Simulation summary

Task: estimate the PBEsol result for PdNbSi (space group No. 189) (remark: doubtful).
Answer: ρ_ph(300 K) in the ab plane 205.6 μΩ·cm, c-axis resistivity due to electron-phonon scattering at room temperature 124.1 μΩ·cm, e-ph coupling constant 1.397 and conduction-electron mean free path at room temperature 1.287 nm

Q: What does r2SCAN give for CuSrGe₂Si (space group No. 107)?
A: The ρ_ph(300 K) in the ab plane is 10.67 μΩ·cm, the c-axis resistivity due to electron-phonon scattering at room temperature is 75.08 μΩ·cm, the e-ph coupling constant is 0.427 and the conduction-electron mean free path at room temperature is 14.12 nm.

Q: What does r2SCAN give for VTi₄ZrN₆ (space group No. 146)?
A: The ρ_ph(300 K) in the ab plane is 77.07 μΩ·cm, the c-axis resistivity due to electron-phonon scattering at room temperature is 27.03 μΩ·cm, the e-ph coupling constant is 0.477 and the conduction-electron mean free path at room temperature is 4.010 nm.

Task: estimate the r2SCAN result for Al₃Mo₄ (space group No. 139).
Answer: ρ_ph(300 K) in the ab plane 50.76 μΩ·cm, c-axis resistivity due to electron-phonon scattering at room temperature 167.1 μΩ·cm, e-ph coupling constant 0.903 and conduction-electron mean free path at room temperature 3.806 nm

Q: What does r2SCAN give for Hf₂ScN₃ (space group No. 164)?
A: The ρ_ph(300 K) in the ab plane is 14.07 μΩ·cm, the c-axis resistivity due to electron-phonon scattering at room temperature is 16.01 μΩ·cm, the e-ph coupling constant is 0.608 and the conduction-electron mean free path at room temperature is 6.838 nm.

Q: What does r2SCAN give for GaAuSrBa (space group No. 160)?
A: The ρ_ph(300 K) in the ab plane is 64.94 μΩ·cm, the c-axis resistivity due to electron-phonon scattering at room temperature is 92.75 μΩ·cm, the e-ph coupling constant is 0.302 and the conduction-electron mean free path at room temperature is 6.514 nm.

Task: estimate the r2SCAN result for Na (space group No. 229) (-2.25% biaxial strain in the (111) plane, other dimensions held).
Answer: ρ_ph(300 K) in the ab plane 2.699 μΩ·cm, c-axis resistivity due to electron-phonon scattering at room temperature 2.824 μΩ·cm, e-ph coupling constant 0.160 and conduction-electron mean free path at room temperature 50.76 nm
Experiment gives unstrained Na (Im-3m) a resistivity of 4.35 μΩ cm (273 K, printed as conductivity), a resistivity of 4.3 μΩ cm (273 K) and an electron–phonon coupling constant of 0.16 (empirical, from tunnelling, Tc and specific heat).

Q: What does r2SCAN give for IrTiSc (space group No. 189) (remark: doubtful)?
A: The ρ_ph(300 K) in the ab plane is 279.4 μΩ·cm, the c-axis resistivity due to electron-phonon scattering at room temperature is 109.7 μΩ·cm, the e-ph coupling constant is 1.015 and the conduction-electron mean free path at room temperature is 1.204 nm.

Q: What does r2SCAN give for PtCd₂BaSi (space group No. 107)?
A: The ρ_ph(300 K) in the ab plane is 32.93 μΩ·cm, the c-axis resistivity due to electron-phonon scattering at room temperature is 12.78 μΩ·cm, the e-ph coupling constant is 0.306 and the conduction-electron mean free path at room temperature is 10.85 nm.

Q: What does r2SCAN give for Al₅Ir₄Rh (space group No. 123)?
A: The ρ_ph(300 K) in the ab plane is 4.174 μΩ·cm, the c-axis resistivity due to electron-phonon scattering at room temperature is 4.313 μΩ·cm, the e-ph coupling constant is 0.106 and the conduction-electron mean free path at room temperature is 96.21 nm.

Q: What does PBEsol give for AlCu₂BaS₄ (space group No. 121) (remark: doubtful)?
A: The ρ_ph(300 K) in the ab plane is 107.1 μΩ·cm, the c-axis resistivity due to electron-phonon scattering at room temperature is 244.0 μΩ·cm, the e-ph coupling constant is 0.673 and the conduction-electron mean free path at room temperature is 2.789 nm.

Q: What does PBEsol give for Ni₃W (space group No. 194) (on the lattice of WIr3)?
A: The ρ_ph(300 K) in the ab plane is 53.28 μΩ·cm, the c-axis resistivity due to electron-phonon scattering at room temperature is 119.6 μΩ·cm, the e-ph coupling constant is 0.465 and the conduction-electron mean free path at room temperature is 2.873 nm.

Task: estimate the PBEsol result for Sc₂GeSe (space group No. 166) (on the lattice of Sc2GeS).
Answer: ρ_ph(300 K) in the ab plane 19.57 μΩ·cm, c-axis resistivity due to electron-phonon scattering at room temperature 25.04 μΩ·cm, e-ph coupling constant 0.175 and conduction-electron mean free path at room temperature 14.48 nm

Task: estimate the r2SCAN result for TaVCN (space group No. 187).
Answer: ρ_ph(300 K) in the ab plane 32.78 μΩ·cm, c-axis resistivity due to electron-phonon scattering at room temperature 14.12 μΩ·cm, e-ph coupling constant 0.757 and conduction-electron mean free path at room temperature 4.222 nm

Task: estimate the r2SCAN result for Nb2NiAl3 (space group P63/mmc).
Answer: ρ_ph(300 K) in the ab plane 34.48 μΩ·cm, c-axis resistivity due to electron-phonon scattering at room temperature 8.914 μΩ·cm, e-ph coupling constant 0.134 and conduction-electron mean free path at room temperature 15.56 nm

Q: What does PBEsol give for CuSrSi (space group No. 129)?
A: The ρ_ph(300 K) in the ab plane is 19.80 μΩ·cm, the c-axis resistivity due to electron-phonon scattering at room temperature is 137.8 μΩ·cm, the e-ph coupling constant is 0.397 and the conduction-electron mean free path at room temperature is 6.470 nm.

Q: What does PBEsol give for Ni₂LaP₂ (space group No. 139) (at 2.5 GPa)?
A: The ρ_ph(300 K) in the ab plane is 26.06 μΩ·cm, the c-axis resistivity due to electron-phonon scattering at room temperature is 15.79 μΩ·cm, the e-ph coupling constant is 0.318 and the conduction-electron mean free path at room temperature is 8.273 nm.
As measured, Ni2LaP2 (I4/mmm) at ambient pressure has a resistivity of 152 μΩ cm (polycrystal, 300 K, four-probe ac).

Task: estimate the PBEsol result for NiIrLa (space group No. 187) (remark: doubtful).
Answer: ρ_ph(300 K) in the ab plane 50.45 μΩ·cm, c-axis resistivity due to electron-phonon scattering at room temperature 27.50 μΩ·cm, e-ph coupling constant 0.118 and conduction-electron mean free path at room temperature 21.62 nm

Task: estimate the r2SCAN result for bcc K (-1% biaxial strain in the (001) plane).
Answer: ρ_ph(300 K) in the ab plane 3.433 μΩ·cm, c-axis resistivity due to electron-phonon scattering at room temperature 3.500 μΩ·cm, e-ph coupling constant 0.107 and conduction-electron mean free path at room temperature 66.19 nm
Measurements on unstrained K (Im-3m) find a resistivity of 6.15 μΩ cm (273 K), a resistivity of 7 μΩ cm (273 K) and an electron–phonon coupling constant of 0.13 (empirical, from tunnelling, Tc and specific heat).

Q: What does r2SCAN give for Al₂CuNiRu₂Ti₂ (space group No. 115)?
A: The ρ_ph(300 K) in the ab plane is 22.79 μΩ·cm, the c-axis resistivity due to electron-phonon scattering at room temperature is 20.93 μΩ·cm, the e-ph coupling constant is 0.340 and the conduction-electron mean free path at room temperature is 4.690 nm.

Task: estimate the r2SCAN result for In₂ZnLaAl (space group No. 107).
Answer: ρ_ph(300 K) in the ab plane 16.20 μΩ·cm, c-axis resistivity due to electron-phonon scattering at room temperature 43.00 μΩ·cm, e-ph coupling constant 0.209 and conduction-electron mean free path at room temperature 15.62 nm

Task: estimate the PBEsol result for YHfB4 (space group P6/mmm) (2 + 2 superlattice).
Answer: ρ_ph(300 K) in the ab plane 11.16 μΩ·cm, c-axis resistivity due to electron-phonon scattering at room temperature 19.39 μΩ·cm, e-ph coupling constant 0.316 and conduction-electron mean free path at room temperature 13.99 nm

Q: What does PBEsol give for rock salt TiN (space group No. 225) (-2.4% biaxial strain in the (111) plane)?
A: The ρ_ph(300 K) in the ab plane is 11.79 μΩ·cm, the c-axis resistivity due to electron-phonon scattering at room temperature is 13.00 μΩ·cm, the e-ph coupling constant is 0.626 and the conduction-electron mean free path at room temperature is 4.998 nm.
Experiment gives unstrained TiN (Fm-3m) a resistivity of 22 μΩ cm (298 K) and a resistivity of 25 μΩ cm (bulk).

Task: estimate the r2SCAN result for GaAuBa₄ (space group No. 123).
Answer: ρ_ph(300 K) in the ab plane 68.26 μΩ·cm, c-axis resistivity due to electron-phonon scattering at room temperature 108.5 μΩ·cm, e-ph coupling constant 0.586 and conduction-electron mean free path at room temperature 3.231 nm